First-principles data

Crystal & Space group & System & experiment & Method & Remark & Result \\
\hline
tetragonal tristrontium aluminate & No. 139 & (101) surface plane, 7.4 Å slab & bulk Sr3Al2O6 (Pa-3): band gap 6.3 eV & PBEsol & - & calculated direct band gap 3.080 eV \\
tetragonal magnesium acetylide & No. 136 & (110) surface plane, 5.5 Å slab & - & HSE06 & - & calculated direct band gap 4.481 eV \\
rhombohedral B2NP & No. 160 & - & - & HSE06 & - & calculated direct band gap 2.301 eV \\
monoclinic GaCaI3 & No. 12 & (110) surface plane, 6.5 Å slab & - & HSEsol & - & calculated direct band gap 3.892 eV \\
scheelite-type LuVO4 & I41/a & (101) surface, 13.5 Å film & bulk LuVO4 (I41/amd): band gap 3.79 eV (normal-incidence reflectance maximum) & HSE06 & - & calculated direct band gap 4.542 eV \\
BaCrO4 & Pnma & - & band gap 2.63 eV (powder, UV-visible diffuse reflectance) & rev-vdW-DF2 & - & calculated direct band gap 3.004 eV \\
NaIn2I3 & Immm & (001) surface, 14.3 Å film & - & r2SCAN & - & calculated direct band gap 2.276 eV \\
rhombohedral TlCaTeI & No. 160 & two-dimensional (2D) nanosheet, 2 ML & - & HSE06 & - & calculated direct band gap 1.198 eV \\
monoclinic GaAl4P3As2 & No. 8 & (010) surface plane, 7.8 Å slab & - & HSE06 & - & calculated direct band gap 2.024 eV \\
orthorhombic HgCdS2 & No. 33 & (100) surface plane, 3.6 Å slab & - & r2SCAN & - & calculated direct band gap 1.714 eV \\
monoclinic ZnBeS2 & No. 8 & (010) surface plane, 7.2 Å slab & - & HISS & - & calculated direct band gap 5.021 eV \\
rhombohedral Zn4CdSeTe4 & No. 160 & (11-20) surface plane, 8.6 Å slab & - & HSE06 & - & calculated direct band gap 2.491 eV \\
trigonal SrSiV2O8 & No. 147 & - & - & optB86b-vdW & - & calculated direct band gap 3.004 eV \\
monoclinic Sb3AsS6 & No. 11 & two-dimensional (2D) nanosheet, 2 ML & - & HSE06+D3(BJ) & - & calculated direct band gap 1.152 eV \\
orthorhombic CuCaO2 & No. 63 & (001) surface plane, 3.8 Å slab & - & PBEsol & - & calculated direct band gap 0.518 eV \\
monoclinic OsSrO3 & No. 12 & (001) surface plane, 16.4 Å slab & - & LDA & doubtful: the gap is so narrow that the bands may be crossed or inverted & calculated direct band gap 0.170 eV \\
monoclinic Mo4WS10 & No. 8 & - & Mo0.8W0.2S2 (alloy, P63/mmc): optical gap 1.82 eV (monolayer, PL emission energy, photoluminescence) & HSE12 & - & calculated direct band gap 2.145 eV; m_h* (harmonic average over directions) 0.638 m0 \\
orthorhombic SnAg2S2Te & No. 36 & (100) surface plane, 6.1 Å slab & - & HSE06 & - & calculated direct band gap 2.335 eV \\
Ga2PAs & - & (110) film, about 10 Å thick, with N for the outermost As & - & HSE06 & doubtful: the cells may differ in a second way, such as a distortion that only some of them made, so their differences needn't come from the stated change & calculated direct band gap 0.847 eV \\
LiTaCoGa & F-43m & - & - & WC & - & calculated direct band gap 1.425 eV \\
rhombohedral YHBrI & No. 160 & - & - & HSEsol & - & calculated direct band gap 4.258 eV \\
Li2PtH6 & Fm-3m & (111) surface, 7.6 Å film & - & TASK & - & calculated direct band gap 5.006 eV \\
YScCSe & R3m & (11-20) surface, 7.1 Å film & - & HSE06 & - & calculated direct band gap 1.864 eV \\
tetragonal Ag2TeI4 & No. 87 & (100) surface plane, 12.0 Å slab & - & HSEsol & - & calculated direct band gap 1.894 eV \\